Calculated properties

We ran SevenNet-l3i5 (machine-learned potential) on Tl2RbGd3S6 (C2/m, #12) (remark: without LO-TO splitting) and found that its highest phonon wavenumber at q = 0 (without LO–TO splitting) is 246 1/cm.
We ran PET-OMAD-S (machine-learned potential) on ZrV2Mg2 (I4/mmm, #139) (remark: not the ground state; without LO-TO splitting) and found that its highest phonon wavenumber at q = 0 (without LO–TO splitting) is 252 1/cm.
When Be3HgS3Se (R3m, #160) (uniaxial strain ε = -2% along [11-20]) is calculated with r2SCAN (remark: without LO-TO splitting), the highest phonon wavenumber at q = 0 (without LO–TO splitting) is 648 1/cm.
We ran r2SCAN+rVV10 on Ge6SSeTe4 (P3m1) (remark: without LO-TO splitting) and found that its highest phonon wavenumber at q = 0 (without LO–TO splitting) is 231 1/cm.
When SnPb2MgS4 (C2/m, #12) is calculated with r2SCAN (remark: without LO-TO splitting), the highest phonon wavenumber at q = 0 (without LO–TO splitting) is 252 1/cm.
When AgCuGeS2Te (Cm, #8) ((010)-plane biaxial strain: +3%, cell clamped out of plane) is calculated with PET-MAD-S 1.6 (machine-learned potential) (remark: without LO-TO splitting), the highest phonon wavenumber at q = 0 (without LO–TO splitting) is 334 1/cm.
We ran MACE-MPA-0 (machine-learned potential) on RbMgAuS2 (Cmme) (remark: without LO-TO splitting) and found that its highest phonon wavenumber at q = 0 (without LO–TO splitting) is 331 1/cm.
We ran GFN1-xTB (tight binding) on beta-Sn (remark: without LO-TO splitting) and found that its highest phonon wavenumber at q = 0 (without LO–TO splitting) is 208 1/cm. Experiment gives it a highest zone-centre phonon of 126.6 cm⁻¹ (β-Sn, Γ5 mode, zero-pressure value of fit to pressure data, Raman spectroscopy).
When GaP (I4/m, #87) (P = 1 GPa) is calculated with r2SCAN (remark: without LO-TO splitting), the highest phonon wavenumber at q = 0 (without LO–TO splitting) is 389 1/cm. Experimentally, GaP (F-43m) at ambient pressure has a highest zone-centre phonon of 364.8 cm⁻¹ (far-infrared ellipsometry).
We ran PBEsol on HgZn6S6Se (R3m, #160) (remark: without LO-TO splitting) and found that its highest phonon wavenumber at q = 0 (without LO–TO splitting) is 335 1/cm.
When InSe (C2/m) (+1.5% biaxial strain in the (100) plane, other dimensions held) is calculated with HSE06+D3 (remark: without LO-TO splitting), the highest phonon wavenumber at q = 0 (without LO–TO splitting) is 224 1/cm. In the lab, unstrained InSe (gamma (layered), R3m) shows a highest zone-centre phonon of 227 cm⁻¹ (Raman).
We ran PET-OMat-S (machine-learned potential) on In4GaAs3Sb2 (R3m) (at 3 GPa) (remark: without LO-TO splitting) and found that its highest phonon wavenumber at q = 0 (without LO–TO splitting) is 220 1/cm.
We ran PBEsol on V2MgO6 (C2/m, #12) (-0.8% isotropic strain within the (010) plane) (remark: without LO-TO splitting) and found that its highest phonon wavenumber at q = 0 (without LO–TO splitting) is 1003 1/cm. Experimentally, unstrained V2MgO6 (C2/m) has a highest zone-centre phonon of 925 cm⁻¹ (powder, Raman).
We ran HSE06 on Sn4ZnMg7 (P-43m, #215) (with the lattice vectors of Mg7ZnGe4) (remark: without LO-TO splitting) and found that its highest phonon wavenumber at q = 0 (without LO–TO splitting) is 345 1/cm.
We ran PBEsol on RhPSe (P213) (remark: without LO-TO splitting) and found that its highest phonon wavenumber at q = 0 (without LO–TO splitting) is 391 1/cm.
When Mo5V3 (P4/mmm, #123) ((001)-plane biaxial strain: -1.5%, cell clamped out of plane) is calculated with r2SCAN (remark: without LO-TO splitting), the highest phonon wavenumber at q = 0 (without LO–TO splitting) is 317 1/cm.